First-principles data

formula, symmetry, system, method, result, measured
CdZn3Se2Te2, "Pm, No. 6", "substitutional Cl impurity at the Se site (next to 1 Cd and 3 Zn), site fraction 1/8", DFT (r2SCAN), "length of lattice vector a 5.974 Å; length of lattice vector b 4.262 Å; lattice parameter c 8.599 Å; doped-site bond distance d_avg, averaged over the 4 nearest neighbours 2.754 Å; relative change in mean atomic volume 1.542 %", -
Ta3MoCo2, Fmm2, -, DFT (PBEsol), length of lattice vector a 4.873 Å; length of lattice vector b 8.594 Å; lattice parameter c 8.449 Å; volumetric mass density 14.20 g/cm^3; nearest-neighbor distance averaged over all atoms 2.526 Å; minimum nearest-neighbour distance 2.437 Å, -
HgZn3S2Te2, P3m1, -, DFT (PBEsol), length of lattice vector a 4.132 Å; lattice parameter c 27.14 Å, -
Al2SeS, "P6_3mc, No. 186", -, PBE+D3(BJ), length of lattice vector a 3.638 Å; lattice parameter c 16.01 Å; volumetric mass density 2.985 g/cm^3; nearest-neighbor distance averaged over all atoms 2.384 Å; mean spacing of neighbouring layers 8.005 Å, -
Pb2NiWO6, "Fm-3m, No. 225", -, DFT (r2SCAN), length of lattice vector a 7.947 Å; volumetric mass density 9.966 g/cm^3; nearest-neighbor distance averaged over all atoms 2.115 Å; avg. distance from Pb to its 12 NNs 2.810 Å, "a = 7.977 Å (cubic perovskite, 298 K, synthesised at high pressure, X-ray powder diffraction)"
dhcp Al, -, "substitutional B dopant (site 2 of 2), site fraction 1/36", DFT (PBE), "length of lattice vector a 2.850 Å; lattice parameter c 9.442 Å; doped-site bond distance d_avg, averaged over the 12 nearest neighbours 2.891 Å; relative change in mean atomic volume -0.348 %", -
CuGaOS, P3m1, -, DFT (PBEsol), length of lattice vector a 3.462 Å; lattice parameter c 5.709 Å; volumetric mass density 5.083 g/cm^3; nearest-neighbor distance averaged over all atoms 2.100 Å; minimum nearest-neighbour distance 2.053 Å, -
SiSn, "Cm, No. 8", -, DFT (PBEsol), length of lattice vector a 13.98 Å; length of lattice vector b 4.195 Å; lattice parameter c 5.998 Å; volumetric mass density 4.584 g/cm^3; nearest-neighbor distance averaged over all atoms 2.484 Å; lattice angle β of the conventional cell 114.9 deg, -
BaSn3, P63/mmc, -, DFT (LDA), length of lattice vector a 7.141 Å; lattice parameter c 5.333 Å; volumetric mass density 6.958 g/cm^3; nearest-neighbor distance averaged over all atoms 3.183 Å; avg. distance from Sn to its 10 NNs 3.319 Å, "a = 7.228, c = 5.469 Å (hexagonal Ni3Sn type, single crystal, 120 K, single-crystal X-ray diffraction)"
CuAg3Cl4, "P-43m, No. 215", -, DFT (PBE), length of lattice vector a 5.888 Å, -
AgCuAl2, "R3m, No. 160", "substitutional Au impurity at the Cu site, 25% Au substitution", DFT (PBE), "length of lattice vector a 2.910 Å; lattice parameter c 26.09 Å; doped-site bond distance d_avg, averaged over the 12 nearest neighbours 2.823 Å; relative change in mean atomic volume 2.264 %", -
tetragonal WSi2, -, "substitutional Sn impurity at the Si site, site fraction 1/18", DFT (PBE), "length of lattice vector a 3.256 Å; lattice parameter c 7.945 Å; doped-site bond distance d_avg, averaged over the 10 nearest neighbours 2.719 Å; relative change in mean atomic volume 2.616 %", -
wurtzite CdSe, -, -, DFT (LDA), length of lattice vector a 4.241 Å; lattice parameter c 6.932 Å; volumetric mass density 5.888 g/cm^3; nearest-neighbor distance averaged over all atoms 2.597 Å; minimum nearest-neighbour distance 2.597 Å, "a = 6.05 Å, density = 5.67 g/cm³ (hexagonal)"
Sn5Si3, Cm, "C substituting for Sn (site 5 of 5), 5% C", DFT (r2SCAN), "length of lattice vector a 15.88 Å; length of lattice vector b 4.263 Å; lattice parameter c 7.406 Å; doped-site bond distance d_avg, averaged over the 4 nearest neighbours 2.311 Å; relative change in mean atomic volume -4.568 %", -
CrCo2Si, "Fm-3m, No. 225", "substitutional Mn impurity at the Cr site, site fraction 1/8", DFT (r2SCAN), "length of lattice vector a 5.589 Å; doped-site bond distance d_avg, averaged over the 8 nearest neighbours 2.423 Å; relative change in mean atomic volume -0.004 %", -
AgGaS2, -, "(110) slab, film thickness ~8 Å, plane indexed on the ordered lattice", DFT (PBE), length of lattice vector a 6.699 Å; length of lattice vector b 6.699 Å; nearest-neighbor distance averaged over all atoms 2.319 Å; vertical distance between the top and bottom atoms 7.153 Å, -
hawleyite (CdS), -, -, DFT (PBE), length of lattice vector a 5.938 Å, a = 5.83 Å (cF8)
CoNiSi4, "C2/m, No. 12", -, DFT (LDA), length of lattice vector a 12.45 Å; length of lattice vector b 3.751 Å; lattice parameter c 6.500 Å; volumetric mass density 5.113 g/cm^3; nearest-neighbor distance averaged over all atoms 2.281 Å; lattice angle β of the conventional cell 100.1 deg, -
Hf4Zr2AlGa, "Pmm2, No. 25", -, DFT (r2SCAN), length of lattice vector a 3.146 Å; length of lattice vector b 4.965 Å; lattice parameter c 5.300 Å; volumetric mass density 9.959 g/cm^3; nearest-neighbor distance averaged over all atoms 3.013 Å; avg. distance from Al to its 12 NNs 3.079 Å, -
Mn2SiGe, "P2_1, No. 4", -, DFT (PBEsol), length of lattice vector a 4.566 Å; length of lattice vector b 4.565 Å; lattice parameter c 4.569 Å; volumetric mass density 7.344 g/cm^3; nearest-neighbor distance averaged over all atoms 2.311 Å; lattice angle β of the conventional cell 90.67 deg, -
Ta4CN, "P-3m1, No. 164", -, DFT (PBEsol), length of lattice vector a 3.094 Å; lattice parameter c 9.710 Å, -
Au2InGa2, P63/mmc, "Al substituting for In, 1 in 6", DFT (r2SCAN), "length of lattice vector a 4.189 Å; lattice parameter c 13.06 Å; doped-site bond distance d_avg, averaged over the 6 nearest neighbours 2.701 Å; relative change in mean atomic volume -1.480 %", -
Ge7Si3, "Cm, No. 8", -, DFT (PBEsol), length of lattice vector a 6.868 Å; length of lattice vector b 3.964 Å; lattice parameter c 16.34 Å, -
TaW2MoP4, Pmm2, "Nb substituting for W (site 2 of 2), 25% Nb", DFT (PBE), "length of lattice vector a 3.272 Å; length of lattice vector b 6.500 Å; lattice parameter c 5.664 Å; doped-site bond distance d_avg, averaged over the 6 nearest neighbours 2.512 Å; relative change in mean atomic volume 1.079 %", -